Simulation summary

TaGa₂PO₈ in Cmmm, no. 65, P = 6 GPa | HSE06 | average volume per atom: 9 Å3/atom
sodium lithium hafnium fluoride NaLiHfF₆ in P312, no. 149 | LDA | average volume per atom: 11 Å3/atom
VTaNb₂Si₄Sb₄ in I4mm, no. 107 | r2SCAN | average volume per atom: 18 Å3/atom
Al-Ru compound AlRu₇ in P2/m, no. 10 | SevenNet-0 (machine-learned potential) | average volume per atom: 14 Å3/atom
Hf-Pd-Ag-Al compound HfPdAgAl in F4̄3m, no. 216 | LDA | average volume per atom: 16 Å3/atom
Ni2CoGaO6 in R3, +1% biaxial strain in the (0001) plane | MACE-MPA-0 (machine-learned potential) | average volume per atom: 10 Å3/atom
ScPtCuAl in F-43m | r2SCAN | average volume per atom: 15 Å3/atom
monoclinic AgO | r2SCAN | average volume per atom: 14 Å3/atom [experiment: volume = 13.25 Å³/atom (diffraction)]
As₂Te₅ in C2/m, no. 12, biaxial ε_∥ = +1%, (100) plane | rev-vdW-DF2 | average volume per atom: 31 Å3/atom
Ir-Ag-Au compound Ir₈AgAu in P2/m, no. 10 | HSE06 | average volume per atom: 15 Å3/atom
Ta7Ni in Im-3m, +1.5% biaxial strain in the (110) plane | HSE06 | average volume per atom: 17 Å3/atom
MnCo2Ni9 in P4/mmm, at 4 GPa | HSE06 | average volume per atom: 11 Å3/atom
ZrSiC₂ in P3m1, no. 156 | PET-OMat-S (machine-learned potential) | average volume per atom: 14 Å3/atom
Au-Ga compound AuGa in P2₁/m, no. 11 | optPBE-vdW (remark: doubtful: it relaxed to a cell whose proportions differ from the given one's by over 8%) | average volume per atom: 19 Å3/atom [experiment: AuGa (Pnma): volume = 17.14 Å³/atom (diffraction)]
iridium gold sulfide IrAuS₄ in P2/m, no. 10 | MACE-MPA-0 (machine-learned potential) | average volume per atom: 19 Å3/atom
strontium magnesium germanide SrMg₄Ge₃ in P4/mmm, no. 123 | LDA | average volume per atom: 22 Å3/atom